When a (11-20) slab of PbCdTe2 (space group R-3m, no. 166) (t_film = 6.6 Å) is calculated with DFT (PBEsol), the average nearest-neighbour interatomic distance is 2.906 angstrom, the film thickness t from the outermost nuclear positions is 4.564 angstrom and the shortest nearest-neighbor distance is 2.786 angstrom. We ran DFT (PBEsol) on ordered Sn0.5Si0.5O2 (space group C2, no. 5) and found that its mass per unit volume is 3.257 g/cm3, its average nearest-neighbour interatomic distance is 1.758 angstrom, its unit-cell edge length a is 9.061 angstrom, its b-axis length is 5.228 angstrom, its lattice parameter c is 9.078 angstrom and its β (conventional cell) is 91.75 °. When the (100) surface of Pt2GeSi (space group Pmn21) (5.5 Å film) is calculated with DFT (PBE), the E_vac − EF is 4.75 eV. When a film with its surfaces parallel to the (001) planes of hafnium carbide (roughly 12 Å in thickness, outermost Hf sites occupied by W) is calculated with DFT (PBEsol), the theoretical VBM–CBM gap is 0.00 eV. When gray As (space group R-3m) is calculated with DFT-LDA, the mean atomic volume is 20.5 A^3/atom. Measurements on As (R-3m) find a volume of 21.33 Å³/atom (78 K, diffraction). We ran PBE+D3(BJ) on a sheet of 3R-MoSSe (space group R3m) (2 layers) (remark: doubtful) and found that its IP is 4.47 eV. When a (10-10) slab of wurtzite boron phosphide (t_film = 8.3 Å) is calculated with PBE+D3(BJ), the IP is 5.12 eV. We ran DFT (PBEsol) on ordered KBr0.5Cl0.5 (space group P4/mmm, no. 123) and found that its average high-frequency dielectric constant is 2.496, its direction-averaged n(0) is 1.580 and its optical birefringence (extraordinary minus ordinary) is -0.003. We ran DFT (PBEsol) on neutral antisite indium on the aluminum sublattice (In_Al) in InGaAlAs3 (space group P3m1, no. 156) (supercell size: 24 atoms, reference: pure elements) and found that its defect formation enthalpy ΔHf is 0.47 eV. When YCd4SbS2O2 (space group P4/mmm, no. 123) is calculated with MACE-MPA-0 (machine-learned potential), the elastic stiffness coefficient c44 is 10.45 GPa and the highest zone-center phonon frequency of the computed cell is 357.6 cm-1. When a (100) slab of ordered Mg0.5Zn0.5O (space group Pmn2_1, no. 31) (t_film = 8.2 Å) is calculated with DFT (PBEsol), the IP is 5.75 eV. When Li2TaNbO6 (space group C2, no. 5) is calculated with DFT (PBEsol), the conduction-band effective mass is 1.65 m0. When Mg4ZrGeO8 (space group I-4, no. 82) is calculated with rigid-ion Morse (force field), the bulk modulus is 55 GPa. We ran revPBE on VCrMo2N4 (space group P-3m1) (remark: doubtful: it includes the strain energy of another functional's geometry) and found that its formation energy is -0.64 eV/atom. We ran MACE-MPA-0 (machine-learned potential) on geikielite (magnesium titanate) and found that its mean atomic volume is 10.6 A^3/atom. When MgTiO3 (R-3) is measured, the volume is 10.25 Å³/atom (diffraction). When In2BiGaO6 (space group R3, no. 146) is calculated with SevenNet-0 (machine-learned potential), the elastic stiffness coefficient c44 is 46.78 GPa, the highest zone-center phonon frequency of the computed cell is 580.4 cm-1, the mixing enthalpy with respect to R3 In3GaO6 and R3 Bi3GaO6 is -2.847 meV atom⁻¹, the ν_VRH is 0.333, the polycrystalline longitudinal elastic wave velocity vl is 5.039 km s⁻¹ and the vt (polycrystal) is 2.525 km s⁻¹.